Simulation summary

Task: estimate the SevenNet-l3i5 (machine-learned potential) result for SnO2 (Pbca) (+0.5% biaxial strain in the (001) plane).
Answer: atomic volume 11.5 A^3/atom
Experiment gives unstrained SnO2 (P42/mnm) a volume of 11.92 Å³/atom (diffraction).

Q: What does GGA-PBEsol give for SbAlPAs (#9)?
A: The atomic volume is 21.9 A^3/atom.

Task: estimate the LAK result for pyrite-type MgO2 (-1.5% isotropic strain within the (001) plane).
Answer: atomic volume 9.2 A^3/atom

Task: estimate the AM05 result for In4NAs3 (#156) (4.5 GPa).
Answer: atomic volume 23.4 A^3/atom

Q: What does PET-OMat-S (machine-learned potential) give for Ti3PtZn2 (#99)?
A: The atomic volume is 15.9 A^3/atom.

Task: estimate the EAM (force field) result for Pd5Ag3 (Cmmm).
Answer: atomic volume 15.4 A^3/atom

Task: estimate the GGA-PBEsol result for CsNa2Bi (Pmmn) (-1.5% uniaxial strain along [010]).
Answer: atomic volume 39.9 A^3/atom

Task: estimate the r2SCAN+SOC result for HfZr2CN2 (#107).
Answer: atomic volume 12.2 A^3/atom

Q: What does HSE give for MgZn3Se4 (#6)?
A: The atomic volume is 24.0 A^3/atom.

Q: What does GGA-PBEsol give for Mg2Zn4S2Te3Se (#5)?
A: The atomic volume is 25.2 A^3/atom.

Q: What does HISS give for Hg2Be3S2Te3 (Imm2)?
A: The atomic volume is 23.2 A^3/atom.

Q: What does SevenNet-0 (machine-learned potential) give for Zr4V3CrGe4 (#12)?
A: The atomic volume is 16.9 A^3/atom.